First-principles data

Q: What does PBEsol give for phosphorus at the carbon position (PC) (site 2 of 5) in CsBC7 (space group Amm2) (doped with 14.3% phosphorus) (remark: doubtful)?
A: The lattice parameter a is 5.999 Å.

Task: estimate the PBE result for low-temperature Al11Mn4.
Answer: lattice parameter a 5.024 Å, unit-cell parameter b 5.046 Å and cell parameter along the c axis 8.770 Å
As measured, Al11Mn4 (P-1) has a = 5.088, b = 8.844, c = 5.056 Å (single crystal, 295 K, single-crystal XRD, on the paper's own axes).

Q: What does PBE give for tin at the indium position (SnIn) in FeMnIn2O6 (space group P-6m2) (1/6 substitution) (remark: not the ground state)?
A: The lattice parameter a is 3.380 Å, the cell parameter along the c axis is 12.27 Å, the average nearest-neighbor distance at the 6-coordinate dopant site is 2.132 Å and the lattice volume change on a per-atom basis is 0.218 %.

Task: estimate the PBEsol result for rutile VO2.
Answer: lattice parameter a 4.536 Å, cell parameter along the c axis 2.802 Å, density 4.777 g/cm³, average nearest-neighbor distance ⟨dNN⟩ 1.905 Å and shortest nearest-neighbor distance 1.905 Å
As measured, it has a = 4.55, c = 2.87 Å (rutile type) and a density of 4.65 g/cm³ (C4 (rutile type)).

Task: estimate the r²SCAN result for lead at the antimony position (PbSb) in pyrite-type PtSb2 (space group Pa-3) (doped with 12.5% lead).
Answer: lattice parameter a 6.539 Å, average nearest-neighbor distance at the 4-coordinate dopant site 2.810 Å and lattice volume change on a per-atom basis 1.713 %

Task: estimate the PBE result for Ti3ZrSi4 (space group Pm).
Answer: lattice parameter a 5.099 Å, unit-cell parameter b 3.688 Å and cell parameter along the c axis 6.674 Å

Q: What does PBE give for gallium at the titanium position (GaTi) (site 2 of 3) in Ti3SrBa2O9 (space group P4mm) (1/6 substitution)?
A: The lattice parameter a is 3.973 Å, the cell parameter along the c axis is 12.37 Å, the average nearest-neighbor distance at the 5-coordinate dopant site is 2.009 Å and the lattice volume change on a per-atom basis is -0.220 %.

Q: What does PBE give for TaWMo (space group Fmm2)?
A: The lattice parameter a is 3.211 Å, the unit-cell parameter b is 4.588 Å, the cell parameter along the c axis is 13.55 Å, the density is 15.33 g/cm³, the average nearest-neighbor distance ⟨dNN⟩ is 2.742 Å and the shortest nearest-neighbor distance is 2.717 Å.

Q: What does PBE give for NaO3 (space group I4/mcm)?
A: The lattice parameter a is 8.203 Å, the cell parameter along the c axis is 6.079 Å, the density is 2.305 g/cm³, the average nearest-neighbor distance ⟨dNN⟩ is 1.675 Å and the mean interatomic distance between sodium and its 8 nearest neighbouring atoms is 2.589 Å.

Q: What does PBEsol give for tungsten at the molybdenum position (WMo) (site 1 of 2) in Mo2BiAgO8 (space group I-4) (1/4 substitution)?
A: The lattice parameter a is 5.270 Å, the cell parameter along the c axis is 11.38 Å, the average nearest-neighbor distance at the 4-coordinate dopant site is 1.795 Å and the lattice volume change on a per-atom basis is 0.245 %.

Q: What does r²SCAN give for mercury at the indium position (HgIn) in SnIn2Ag3 (space group P4/mmm) (1/8 substitution)?
A: The lattice parameter a is 3.105 Å, the cell parameter along the c axis is 12.96 Å, the average nearest-neighbor distance at the 12-coordinate dopant site is 3.074 Å and the lattice volume change on a per-atom basis is -0.206 %.

Q: What does PBEsol give for Ti2SiGe (space group Pmmm)?
A: The lattice parameter a is 3.633 Å, the unit-cell parameter b is 3.764 Å and the cell parameter along the c axis is 4.344 Å.

Q: What does PBE give for CsTlBr3 (space group Pm-3m)?
A: The lattice parameter a is 5.867 Å, the density is 4.745 g/cm³, the average nearest-neighbor distance ⟨dNN⟩ is 3.176 Å and the mean interatomic distance between bromine and its 2 nearest neighbouring atoms is 2.933 Å.

Task: estimate the r²SCAN result for Pb2Ge5Si5 (space group P3m1).
Answer: lattice parameter a 4.088 Å and cell parameter along the c axis 20.10 Å

Task: estimate the PBEsol result for molybdenum at the manganese position (MoMn) in Mn2BaSb2 (space group I4/mmm) (doped with 10% molybdenum) (remark: not the ground state; doubtful: the cells may differ in a second way, such as a distortion that only some of them made, so their differences needn't come from the stated change).
Answer: lattice parameter a 4.367 Å, cell parameter along the c axis 12.99 Å, average nearest-neighbor distance at the 4-coordinate dopant site 2.722 Å and lattice volume change on a per-atom basis 0.261 %

Task: estimate the PBEsol result for InSc2 (space group P6_3/mmc).
Answer: lattice parameter a 4.982 Å, cell parameter along the c axis 6.190 Å, density 5.111 g/cm³, average nearest-neighbor distance ⟨dNN⟩ 2.949 Å and shortest nearest-neighbor distance 2.876 Å
Experiment gives it a = 5.05, c = 6.3 Å (powder).

Q: What does PBEsol give for AlGaAs2 (space group Cm)?
A: The lattice parameter a is 6.941 Å, the unit-cell parameter b is 4.008 Å, the cell parameter along the c axis is 6.941 Å, the density is 4.498 g/cm³, the average nearest-neighbor distance ⟨dNN⟩ is 2.453 Å and the mean interatomic distance between aluminum and its 4 nearest neighbouring atoms is 2.453 Å.

Q: What does PBE give for Sc2BC2 (space group I4/mmm)?
A: The lattice parameter a is 3.330 Å, the cell parameter along the c axis is 10.67 Å, the density is 3.500 g/cm³, the average nearest-neighbor distance ⟨dNN⟩ is 1.782 Å and the shortest nearest-neighbor distance is 1.484 Å.
As measured, Sc2BC2 (I4/mmm) has a = 3.326, c = 10.674 Å (diffraction).

Task: estimate the PBEsol result for Sb substituting for Cd in CdSnP2 (space group R3m) (1 in 7).
Answer: lattice parameter a 4.149 Å, cell parameter along the c axis 20.81 Å, average nearest-neighbor distance at the 4-coordinate dopant site 2.645 Å and lattice volume change on a per-atom basis 2.104 %

Task: estimate the PBEsol result for Co2BeSi (space group Fm-3m).
Answer: lattice parameter a 5.306 Å, density 6.889 g/cm³, average nearest-neighbor distance ⟨dNN⟩ 2.298 Å and shortest nearest-neighbor distance 2.298 Å

Task: estimate the PBEsol result for aluminum at the silicon position (AlSi) (site 1 of 5) in 15R-SiC (1/20 substitution).
Answer: lattice parameter a 3.084 Å, cell parameter along the c axis 38.00 Å, average nearest-neighbor distance at the 4-coordinate dopant site 1.977 Å and lattice volume change on a per-atom basis 0.809 %

Q: What does PBE give for nitrogen at the oxygen position (NO) (site 1 of 6) in Zn5MgO6 (space group P3m1) (1/24 substitution)?
A: The lattice parameter a is 3.273 Å, the cell parameter along the c axis is 16.05 Å, the average nearest-neighbor distance at the 4-coordinate dopant site is 2.014 Å and the lattice volume change on a per-atom basis is 0.407 %.

Task: estimate the PBE result for a 2D slab of SnHfS2Se2.
Answer: lattice parameter a 3.720 Å, unit-cell parameter b 6.610 Å, average nearest-neighbor distance ⟨dNN⟩ 2.586 Å, out-of-plane distance between the outermost atoms 3.085 Å and mean interatomic distance between sulfur and its 3 nearest neighbouring atoms 2.602 Å

Task: estimate the PBE+D3(BJ) result for ZrHf3S8 (space group P-3m1).
Answer: lattice parameter a 3.608 Å and cell parameter along the c axis 22.99 Å

Q: What does r2SCAN+rVV10 give for Ge4SSe2Te (space group Pm)?
A: The lattice parameter a is 4.581 Å, the unit-cell parameter b is 3.843 Å and the cell parameter along the c axis is 11.09 Å.

Q: What does PBE+D3(BJ) give for MoNb3S4Se4 (space group Pm)?
A: The lattice parameter a is 5.775 Å, the unit-cell parameter b is 3.329 Å and the cell parameter along the c axis is 12.25 Å.

Task: estimate the PBE result for rock salt TbN.
Answer: lattice parameter a 4.908 Å, density 9.717 g/cm³, average nearest-neighbor distance ⟨dNN⟩ 2.454 Å and shortest nearest-neighbor distance 2.454 Å
When it is measured, a = 4.92 Å and the density is 9.55 g/cm³ (cubic, 298 K).

Q: What does PBEsol give for HgCdMgS3 (space group P3m1)?
A: The lattice parameter a is 4.106 Å and the cell parameter along the c axis is 9.977 Å.

Task: estimate the r²SCAN result for barium at the cesium position (BaCs) in vacancy-ordered double perovskite SnCs2Cl6 (doped with 25% barium).
Answer: lattice parameter a 10.33 Å, average nearest-neighbor distance at the 12-coordinate dopant site 3.550 Å and lattice volume change on a per-atom basis -4.061 %

Q: What does PBEsol give for tungsten at the molybdenum position (WMo) in Mo2Ta2CN (space group I-4m2) (1/10 substitution)?
A: The lattice parameter a is 4.334 Å, the cell parameter along the c axis is 8.024 Å, the average nearest-neighbor distance at the 3-coordinate dopant site is 2.136 Å and the lattice volume change on a per-atom basis is 0.012 %.

Task: estimate the PBEsol result for WNbC (space group P3m1).
Answer: lattice parameter a 3.079 Å and cell parameter along the c axis 4.756 Å

Task: estimate the PBEsol result for silicon at the aluminum position (SiAl) in AlFeLa2O6 (space group R-3) (1/4 substitution).
Answer: lattice parameter a 5.435 Å, cell parameter along the c axis 13.10 Å, average nearest-neighbor distance at the 6-coordinate dopant site 1.805 Å and lattice volume change on a per-atom basis -1.950 %